DFT results

BaCu3Te3 [P6_3/m]
functional: DFT (r2SCAN)
mass per unit volume: 6.98 g/cm^3
ΔE vs. competing phases: 105 meV per atom
cohesion energy: 3.49 eV/atom
N(EF): 0.45 per eV per atom

Si8BAs [P1], compare: mixture
functional: RPBE against the same mixture
energy above the competing-phase mixture (RPBE): 48 meV per atom

Ge2SiC3 [Cmc2_1]
functional: DFT (r2SCAN)
ion-clamped dielectric constant: 7.27
lowest optical phonon frequency at Γ: 177 cm^-1
maximum zone-center phonon frequency with LO-TO splitting: 889 cm^-1
inverse effective dielectric constant (1/ε∞ − 1/ε_0): 0.0414

Cs2NaSc3Hf2S10 [Cm]
functional: r2SCAN+rVV10
static k value: 14.4

antifluorite dipotassium oxide [Fm-3m]
functional: G0W0@r2SCAN, before the exciton
calculated G₀W₀ quasiparticle gap (excitonic effects neglected): 3.69 eV

RbIrS2 [R-3m]
functional: r2SCAN+rVV10
magnetization M: 0.00 Bohr magnetons per atom

NaAlF4 [R-3m]
functional: DFT (r2SCAN)
ion-clamped dielectric constant: 1.73
minimum optical vibrational frequency: 23 cm^-1
maximum zone-center phonon frequency with LO-TO splitting: 792 cm^-1

samarium oxysulfide (Sm2O2S) [P-3m1]
functional: r2SCAN's bands with HSE06's correction to the gap (with spin-orbit coupling)
remark: 4f levels left out
calculated SOC-corrected band gap: 3.89 eV

ZrGaAlSi [I4/mmm]
functional: DFT (r2SCAN)
V/N: 16.6 Å³/atom

RbClF2 [P4/mmm]
functional: r2SCAN+rVV10
magnetization M: 0.00 Bohr magnetons per atom

K2SeF6 [P-3m1]
functional: DFT (r2SCAN)
E_f: -2.38 eV/atom

La3Lu [I4/mmm]
functional: DFT (r2SCAN)
V/N: 35.0 Å³/atom

Cu2Al2Si3P7 [P1]
functional: DFT (r2SCAN)
E_f: -0.37 eV/atom

mercury(I) sulfate (Hg2SO4) [C2]
functional: hybrid DFT (HSE06)
V/N: 18.7 Å³/atom
experiment: Hg2SO4 (P2/c): volume 16.59 Å³/atom (295 K, diffraction)

SrPd2Ga [R-3m]
functional: DFT (r2SCAN)
spectral bandwidth of optical hyperbolicity: 0.11 eV
CIELAB chroma C*ab: 1
CIELAB lightness: 76
redness (a*): 1
CIE b*: 1
smallest principal value of ħω_p: 2.89 eV

MgPdZn2 [F-43m]
functional: DFT (r2SCAN)
V/N: 14.9 Å³/atom

RbSrBiO3 [P6_3]
functional: r2SCAN, from the elastic constants
longitudinal elastic wave velocity of the polycrystalline aggregate: 3.68 km/s
shear-wave speed in the polycrystal: 2.10 km/s
ΘD (elastic): 249 K

TaW2 [P-3m1]
functional: PBEsol, quasi-harmonic to first order
direction-averaged linear CTE at 300 K from PBEsol: 4.8 ×10⁻⁶ K⁻¹
DFT-PBEsol average linear TEC in the range 300–1000 K: 5.1 ×10⁻⁶ K⁻¹
average Grüneisen parameter at 300 K (PBEsol): 1.67

indium bismuthide (InBi) [P4/nmm]
functional: r2SCAN, from the optical spectrum
Drude plasma energy ħω_p: 3.31 eV

monoclinic Cu2GeS3 [Cc]
functional: DFT (r2SCAN)
mass per unit volume: 4.48 g/cm^3
ΔE vs. competing phases: 9 meV per atom
cohesion energy: 3.83 eV/atom
experiment: density 4.36 g/cm³

YZrSb [I4/mmm]
functional: DFT-PBEsol
V/N: 24.4 Å³/atom

TiBH [R-3m]
functional: DFT (r2SCAN)
mass per unit volume: 4.23 g/cm^3
ΔE vs. competing phases: 10 meV per atom
cohesion energy: 5.22 eV/atom
N(EF): 0.18 per eV per atom

Nb2BeBP [P-6m2]
functional: DFT (r2SCAN)
mass per unit volume: 6.33 g/cm^3
ΔE vs. competing phases: 27 meV per atom
cohesion energy: 6.09 eV/atom
N(EF): 0.27 per eV per atom

SrSbSeF [P4/nmm]
functional: r2SCAN+rVV10
V/N: 23.8 Å³/atom

HfBe [Cmcm]
functional: DFT (r2SCAN)
mass per unit volume: 10.04 g/cm^3
ΔE vs. competing phases: 45 meV per atom
cohesion energy: 5.19 eV/atom
N(EF): 0.84 per eV per atom

Na2BaBiH [P4/mmm]
functional: DFT (r2SCAN)
V/N: 27.7 Å³/atom

CeThO4 [P4/mmm]
functional: hybrid DFT (HSE06)
calculated VBM–CBM gap: 3.28 eV

Ga4Sb2O9 [P-3c1]
functional: DFT (r2SCAN)
V/N: 13.7 Å³/atom

Ag2HgGa2Te5 [Cm]
functional: HSE06 with spin-orbit coupling
HSE06+SOC band gap: 0.36 eV
valence-band-edge spin splitting calculated with HSE06: 15 meV
HSE06 Rashba coefficient αR at the VBM: 0.82 eV Å
HSE06 share of the spin texture along one axis near the VBM: 81 %
overall proportion of VBM spin polarization along one axis from HSE06: 74 %
CBM spin splitting (HSE06): 5 meV

calcium indate (CaIn2O4) [Cm]
functional: DFT (r2SCAN)
effective hole mass mh* along the direction of largest mass: 7.955 mₑ
separation ΔE between the top valence band and the next lower band at the hole band edge: 0.28 eV

tetragonal YC2 [I4/mmm]
functional: DFT-PBE
E_f: -0.21 eV/atom
experiment: formation enthalpy -26 kcal/mol (298.15 K)

CaFe2O4-type BaLa2O4
functional: hybrid DFT (HSE06)
E_f: -3.25 eV/atom